DFT results

[PBEsol] lithium niobate (LiNbO3) (space group P4mm) (remark: without LO-TO splitting): highest zone-center phonon frequency = 747 cm-1; vs measured: LiNbO3 (R-3): highest zone-centre phonon 738 cm⁻¹ (powder, Raman scattering)
[PBEsol] A7 antimony, under 3 GPa pressure: melting point = 757.2 K; vs measured: Sb (R-3m) at ambient pressure: melting point 630.5 °C, or 903.6 K (International Temperature Scale of 1948)
[AM05+U] Cu2InScO4 (space group C2/m), fixed Cu2InAlO4 cell: mean electron effective mass = 0.47 m_e
[PBEsol] iron monoantimonide (FeSb) (space group P63/mmc), AFM, alternating (0001) planes: lattice constant a = 3.929 Å, density = 8.950 g/cm³, mean distance to the nearest neighbour = 2.523 Å; vs measured: FeSb (NiAs type, P63/mmc): a = 4.072, c = 5.14 Å (298 K); FeSb (hexagonal, P63/mmc): density 8.05 g/cm³ (X-ray diffraction)
[PBEsol] InGaAlN3 (space group P3m1), +3.6% uniaxial deformation along [11-20]: hole mass (harmonic mean over directions) = 0.535 m_e, energy relative to the unstrained cell = 10.56 meV/atom, uniaxial stress, positive in tension = 7.568 GPa
[PBE] AlB4N5 (space group R3m), +2% (10-10) biaxial strain: mean electron effective mass = 0.53 m_e
[PBEsol] ordered Sn0.5Ge0.25Si0.25O2 (space group I-4), -0.8% (110) biaxial strain: volume = 10 Å³/atom
[PBEsol] Li2TaSbO6 (space group R3), +2.4% biaxial strain parallel to (11-20), zero out-of-plane strain (remark: doubtful): hole mass (harmonic mean over directions) = 2.391 m_e, energy relative to the unstrained cell = 12.56 meV/atom
[GLLB-SC] ordered Ge0.5Si0.5O2 (space group Cmmm), +0.8% uniaxial deformation along [100]: hole mass (harmonic mean over directions) = 1.175 m_e
[PBE+D3(BJ)] ordered GaSe0.25S0.75 (space group P-3m1), ordered P-3m1 structure with 0% unlike-atom pairs: formation energy = -0.7 eV/atom
[GW (G0W0@PBE)] half-Heusler TaFeSb: computed band gap = 0.6 eV; vs measured: band gap 0.53 eV (room-temperature FTIR reflectance)
[Tersoff (force field)] Si (space group Ia-3): volume = 18 Å³/atom; vs measured: volume 18.26 Å³/atom (diffraction)
[AM05] AlBP2 (space group R3m), under 4.5 GPa pressure: volume = 15 Å³/atom
[RPBE] Zr2PtCu (space group P4/mmm): volume = 19 Å³/atom
[PET-OMAD-S (machine-learned potential)] ordered Cd0.5Zn0.5Se0.5Te0.5 (space group P3m1), +2.4% uniaxial deformation along [11-20]: lowest optical phonon at the zone centre (negative if imaginary) = 35.18 cm⁻¹
[LDA] rutile niobium dioxide: formation energy = -3.0 eV/atom; vs measured: formation enthalpy -190.9 kcal/mol (tetragonal, TiO2 type, 298 K)
[SevenNet-0 (machine-learned potential)] Pb2CdWO6 (space group Imm2): volume = 16 Å³/atom
[r2SCAN] KLaHf2O6 (space group I-42m): hole mass (harmonic mean over directions) = 1.285 m_e
[PBEsol] In2BSbAs2 (space group Imm2), -1.5% (001) biaxial strain: energy relative to the unstrained cell = 3.748 meV/atom, mean in-plane stress, positive in tension = -1.641 GPa
[PBE] ordered LaGa0.5Al0.5O3 (space group P4/mbm) (remark: doubtful: it includes the strain energy of another functional's geometry): formation energy = -2.9 eV/atom
[HSE06@PBE] ordered Sn0.5Si0.5O2 (space group Pc), +2% (001) biaxial strain: computed smallest direct gap = 4.334 eV
[r2SCAN] RuCoNi (space group I4mm), on the lattice of FeCoNi (remark: doubtful): net magnetic moment = 0.8 μB/atom
[PBE] L12-ordered Fe3Pt: lattice constant a = 3.732 Å, density = 11.58 g/cm³, mean distance to the nearest neighbour = 2.639 Å, shortest distance from Pt to its first shell of neighbours = 2.639 Å, longest distance from Pt to its first shell of neighbours = 2.639 Å; vs measured: a = 3.727 Å (Cu3Au type (L1_2))
[PBEsol] Cu2AlGaO4 (space group P-3m1): lattice constant a = 2.906 Å, lattice constant c = 11.36 Å, density = 5.751 g/cm³, mean distance to the nearest neighbour = 1.872 Å
[PBEsol] GdAgGe (space group P-62m), +1.6% biaxial strain parallel to (0001), zero out-of-plane strain: density of states within about 0.2 eV of the Fermi level = 0.159 states/eV per atom, spin polarisation near the Fermi level = -4.06 %, largest spin moment on one atom = 6.807 μB, energy relative to the unstrained cell = 5.833 meV/atom, mean in-plane stress, positive in tension = 2.950 GPa
[LDA] Cd2AsI, sheet (remark: without LO-TO splitting): highest zone-center phonon frequency = 231 cm-1
[vdW-DF] Cs4RhCuC4 (space group P-3m1), +4.5% biaxial strain parallel to (11-20), zero out-of-plane strain (remark: doubtful): mean electron effective mass = 0.62 m_e
[PBEsol] iron oxyfluoride (FeOF) (space group Pmn21), -3.6% (001) biaxial strain: volume = 10 Å³/atom
[AM05] ThCoGa4 (space group Cmcm): volume = 17 Å³/atom
[PBE] Ca2TiSnO6 (space group R3m) (remark: doubtful): mean electron effective mass = 1.82 m_e
[PET-MAD-S 1.6 (machine-learned potential)] SnAs2S4 (space group Pnma) (remark: without LO-TO splitting): highest zone-center phonon frequency = 373 cm-1
[PBEsol] antimony pentoxide (Sb2O5) (space group P21/c), +1.6% biaxial strain parallel to (100), zero out-of-plane strain (remark: doubtful: this method may have relaxed the cell to another structure than the given one): hole mass (harmonic mean over directions) = 0.978 m_e